First-principles data

PBEsol gives Cu1 O6 Pb2 W1 (I4/m, no. 87) (uniaxially strained by +3% along [001], zero transverse strain) a mean distance to the nearest neighbour of 2.085 Å, a shortest distance from Cu to its first shell of neighbours of 1.946 Å and a longest distance from Cu to its first shell of neighbours of 1.946 Å.
PBEsol predicts that Li1 Na1 Se4 V2 (P2/m, no. 10) has a computed band gap of 0.0 eV.
PBEsol gives MnCoAl2 (P4/mmm) (+1.2% biaxial strain in the (110) plane) a strain normal to the (110) plane of -1.107 %.
LDA gives In2NP (P3m1) a volume of 20 Å³/atom.
In the lab, Ag (Fm-3m) shows a volume of 17.06 Å³/atom (diffraction). PBE gives Ag (Fm-3m, no. 225) a volume of 18 Å³/atom.
PBEsol gives Pd2 Pt1 Si4 Ti1 (Pm, no. 6) a volume of 15 Å³/atom.
MACE-MPA-0+D3(BJ) (machine-learned potential) predicts that Nb1 O10 Ta3 (Pm, no. 6) (+3% shear, axes [100] and [001]) has an energy relative to the unstrained cell of 2.912 meV/atom and a shear stress of 1.645 GPa.
PBE gives Ba1 O6 Sr1 Ti2 (Cm, no. 8) an energy relative to the P4/mmm structure of -6.26 meV/atom.
PBEsol predicts that Mo1 Na2 O6 Re1 (R-3, no. 148) has a volume of 11 Å³/atom.
SevenNet-l3i5 (machine-learned potential) gives CuPt-ordered In2PAs a formation energy of -0.2 eV/atom.
PBE predicts that Al2 Nb1 Ni1 (I4/mmm, no. 139) has a lowest optical phonon at the zone centre (negative if imaginary) of 125.0 cm⁻¹.
PBEsol predicts that Mg1 O3 Zr1 (Amm2, no. 38) has a volume of 14 Å³/atom.
Measurements on LiCl (Fm-3m) find a band gap of 9.4 eV. PBEsol0 predicts that B1 LiCl has a computed smallest direct gap of 8.502 eV.
PBE gives Al1 N6 Sc2 Y3 (Cm, no. 8) (biaxial ε∥ = +0.8%, (100) plane) a computed band gap of 0.3 eV.
AM05 gives HfSnS4 (Cm) (remark: doubtful: it includes the strain energy of another functional's geometry) a formation energy of -0.8 eV/atom.
PBE predicts that Ru2 Si2 Y1 (I4/mmm, no. 139) has a volume of 17 Å³/atom.
SCAN predicts that Ag4 In6 Rb1 (P-6m2, no. 187) has a density of states within about 0.4 eV of the Fermi level of 0.301 states/eV per atom.
GLLB-SC predicts that As1 Br1 Pb1 Sr1 (Pmm2, no. 25) (at 1.5 GPa) has a hole mass (harmonic mean over directions) of 0.907 m_e.
r²SCAN+rVV10 gives C4 Ge1 Si3 Sn2 (Cm, no. 8) (biaxial ε∥ = +3%, (001) plane) a volume of 15 Å³/atom.
PBEsol gives Co2GeSi (P21) (+2.4% uniaxial strain along [001], other dimensions held) an energy relative to the unstrained cell of 6.142 meV/atom and a uniaxial stress, positive in tension of 6.936 GPa.
r2SCAN predicts that Li2 Mn1 N2 (P-3m1, no. 164) (uniaxially strained by +1.5% along [1-100], zero transverse strain) has a magnetic moment of 0.6 μB/atom.
PBEsol predicts that Ca2 Nb1 O6 Ti1 (P4/mmm, no. 123) has a density of 4.375 g/cm³, a mean distance to the nearest neighbour of 2.086 Å, a lattice constant a of 3.917 Å, a lattice constant c of 7.840 Å and a mean distance from the Ca site to its 12 nearest neighbours of 2.775 Å.
PBE predicts that O4 Si1 Ti1 (Cmmm, no. 65) has a volume of 9 Å³/atom.
PBEsol predicts that In4Al2P5Sb (Pm) (-1.5% uniaxial strain along [001]) has a hole mass (harmonic mean over directions) of 0.181 m_e, an energy relative to the unstrained cell of 1.905 meV/atom and a uniaxial stress, positive in tension of -1.618 GPa.